First-principles data

Compound & Space group & Case & Method & Remark & Result & lab value \\
\hline
MgHgO2 & R-3m & - & TASK & - & calculated direct gap E$_{g}$,dir 3.406 eV & - \\
Nb2Ru3Co & R-3m & - & r2SCAN-L & - & density of states N(E) averaged over approximately E$_{F}$ ± 0.2 eV 1.234 states/eV per atom & - \\
β-Si$_{3}$N$_{4}$ & - & +2% uniaxial strain along [0001] & GFN1-xTB (tight binding) & - & calculated direct gap E$_{g}$,dir 5.392 eV & unstrained Si3N4 (c (cubic), Fd-3m): band gap = 4.8 eV \\
RbCdYBr5Cl & P1 & -1% uniaxial strain along [001] & DFT-PBEsol & - & calculated direct gap E$_{g}$,dir 3.337 eV & - \\
tetragonal BeMgSn$_{2}$Sb$_{4}$ & #121 & - & rVV10 & - & C44 27.21 GPa; Voigt-Reuss-Hill Poisson ratio ν$_{VRH}$ 0.287; longitudinal wave velocity of the polycrystalline aggregate 3.746 km/s; transverse acoustic velocity v$_{T}$ in polycrystalline form 2.046 km/s; elastic Debye temperature θ$_{D}$ 213.2 K & - \\
tetragonal Ti$_{2}$HfZn & #139 & - & r2SCAN+SOC & - & calculated energy band gap 0.00 eV & - \\
tetragonal Fe$_{2}$B & #140 & - & RPA@PBEsol & doubtful: it includes the strain energy of another functional's geometry & E$_{f}$ -0.26 eV per atom & formation enthalpy = -66.89 kJ/mol (powder, 298 K) \\
triclinic NaSr$_{2}$InI$_{4}$Br$_{2}$ & #1 & - & HISS & - & calculated energy band gap 4.19 eV & - \\
Ti2NiAu & P4mm & -1.2% biaxial strain in the (100) plane & HSEsol & - & atomic volume 14.5 Å³/atom & - \\
trigonal Ca$_{3}$Cu$_{2}$Zn$_{2}$P$_{4}$ & #164 & -4.5% uniaxial strain along [0001], other dimensions held & DFT-r2SCAN & - & softest optical mode frequency at q = 0 (negative if unstable) 64.61 cm^-1 & - \\
tetragonal TaTiSi$_{2}$P$_{2}$ & #99 & - & vdW-DF-cx & - & density of states N(E) averaged over approximately E$_{F}$ ± 0.2 eV 0.240 states/eV per atom & - \\
tetragonal CdSnZn$_{2}$Te$_{4}$ & #82 & +1.5% uniaxial strain along [001], other dimensions held & evGW@r2SCAN & - & calculated direct gap E$_{g}$,dir 2.067 eV & - \\
TiPtSi & F-43m & - & PET-OMAD-S (machine-learned potential) & - & polycrystalline shear modulus in the Voigt-Reuss-Hill approximation 68.31 GPa; VRH-averaged elastic modulus E 181.8 GPa; energy difference ΔE with respect to the Pnma phase 91.04 meV atom⁻¹; Voigt-Reuss-Hill Poisson ratio ν$_{VRH}$ 0.331; longitudinal wave velocity of the polycrystalline aggregate 5.471 km/s; transverse acoustic velocity v$_{T}$ in polycrystalline form 2.750 km/s & - \\
tetragonal NaHgSbSe$_{4}$ & #82 & on the lattice of NaHgSbS4 & evGW0@r2SCAN & - & calculated direct gap E$_{g}$,dir 2.375 eV & - \\
tetragonal MgZnO$_{2}$ & #115 & -1.5% biaxial strain in the (001) plane & DFT-PBEsol & - & strain energy per atom 1.914 meV atom⁻¹; average in-plane stress (σ$_{xx}$ + σ$_{yy}$)/2 (tensile > 0) -1.566 GPa & - \\
TaAlCu4 & F-43m & - & HISS & - & atomic volume 13.3 Å³/atom & - \\